Ni12Fe11TiO32 (space group R-3m); r²SCAN+U; E_f: -1.56 eV per atom
rubidium aluminum tungstate (space group No. 3); r2SCAN meta-GGA; theoretical density: 5.23 g/cm3; cohesive energy: 5.98 eV per atom
NiFe2F6 (space group No. 65); r²SCAN+U; maximum on-site magnetic moment: 3.47 μ_B; magnetic polarization J: 0.22 T; energy gain of the FM state over the most stable alternative spin configuration: -18 meV per magnetic atom
CaNi3Sn2 (space group P-62m); r2SCAN meta-GGA; magnetic moment per atom: 0.00 Bohr magnetons per atom
Li3PaO4 (space group No. 139); r2SCAN meta-GGA; energy change ΔE on splitting off solid Li2O: 0.35 eV per formula unit
Eu2ZnH4Br2 (space group C2); r2SCAN meta-GGA; E_f: -1.00 eV per atom
MnVN2 (space group No. 123); r2SCAN meta-GGA; E_f: -0.91 eV per atom
Rb3PdH3 (space group No. 123); r2SCAN meta-GGA; volume per atom: 24.9 Å3/atom
BaTi2OTe2 (space group No. 123); r2SCAN meta-GGA; theoretical density: 5.93 g/cm3; ΔE vs. competing phases: 158 meV per atom; cohesive energy: 4.89 eV per atom; total density of states (TDOS) at E_F: 0.33 per eV per atom
Cs7Fe2F11 (space group No. 139); r²SCAN+U; theoretical density: 4.79 g/cm3
Ag5Fe3O8 (space group No. 166); r²SCAN+U; calculated smallest direct gap: 0.14 eV
Y2Pt2In (space group No. 127); DFT (PBE); calculated band gap: 0.00 eV
KRu2O5(OH) (space group No. 9); r2SCAN meta-GGA; volume per atom: 13.3 Å3/atom
KCo2F6 (space group No. 149); r²SCAN+U (remark: the magnetic order is undecided); maximum on-site magnetic moment: 3.14 μ_B; magnetic polarization J: 0.59 T; energy gain of the FM state over the most stable alternative spin configuration: 0.0 meV per magnetic atom
MgAlCrO4 (space group P4122); r²SCAN+U; FM stabilisation energy with both spin configurations on a common structure: -30.5 meV per magnetic atom; shift in FM stabilisation energy relative to antiparallel order for each 1% of volume expansion: 1.92 meV per magnetic atom; volume expansion with ferromagnetically aligned spins relative to antiferromagnetically aligned spins: 0.22 %; moment magnitude with parallel spin alignment relative to that with antiparallel alignment: 1.01; relative reduction in E_FM − E_AFM at ΔV/V = +1%: 6.3 %; energy of the ferromagnetic state relative to the antiferromagnetic state at the same geometry: 30 meV per magnetic atom
Tl3TaS4 (space group No. 217); HSEsol; volume per atom: 27.8 Å3/atom [experiment: volume 28.20 Å³/atom (diffraction)]
FrFeSn2O6 (space group No. 13); r²SCAN+U; volume per atom: 18.8 Å3/atom
La3Sn4 (space group No. 63); r2SCAN meta-GGA; volume per atom: 31.3 Å3/atom
Rb2AuRhI6 (space group No. 14); HSE06 hybrid DFT; calculated smallest direct gap: 0.91 eV
sodium hexafluorozirconate (space group No. 162); DD-r²SCANH with spin-orbit coupling; excess of the smallest direct bandgap over the fundamental bandgap at the DD-r2SCANH level: 0.03 eV
hexagonal close-packed rhenium; DFT (PBE); theoretical density: 20.68 g/cm3; ΔE vs. competing phases: 0 meV per atom; cohesive energy: 7.84 eV per atom; total density of states (TDOS) at E_F: 0.78 per eV per atom [experiment: density 21.02 g/cm³ (at STP), cohesive energy 791 kJ/mol, or 8.2 eV per atom (hexagonal close-packed, enthalpy of sublimation)]
Mg4Ni2U2O11 (space group I4/mmm); r²SCAN+U; maximum on-site magnetic moment: 1.62 μ_B; magnetic polarization J: 0.00 T; energy gain of the FM state over the most stable alternative spin configuration: -38.5 meV per magnetic atom
Rb2MnV2O6Cl2 (space group Cm); r²SCAN+U; magnetic moment per atom: 0.00 Bohr magnetons per atom
TlTiF4 (space group No. 123); r2SCAN meta-GGA; calculated band gap: 0.20 eV
iron(II) titanate (space group No. 2); r²SCAN+U; calculated band gap: 1.95 eV
Pd2CuSn (space group No. 59); r2SCAN meta-GGA; calculated band gap: 0.00 eV
K2MgSbI (space group P4/nmm); r2SCAN meta-GGA; electronic part of the relative permittivity at the r²SCAN level: 4.71
silver copper sulfide (space group No. 63); r²SCAN+rVV10; magnetic moment per atom: 0.00 Bohr magnetons per atom
Fe2VS4 (space group Cc); r²SCAN+rVV10; largest altermagnetic splitting between spin-up and spin-down bands: 0.58 eV; mean altermagnetic spin-splitting energy ⟨ΔE⟩: 0.058 eV; energy of the lowest non-altermagnetic order relative to the lowest altermagnetic order: 28.0 meV per magnetic atom
LuAgSe2 (space group No. 166); r²SCAN+rVV10; volume per atom: 23.1 Å3/atom
CuTaS3 (space group No. 11); r2SCAN meta-GGA; G-modulus: 22 GPa; modulus of elasticity: 54 GPa
Cs2CuMnCl6 (space group No. 12); r²SCAN+U+rVV10; volume per atom: 27.1 Å3/atom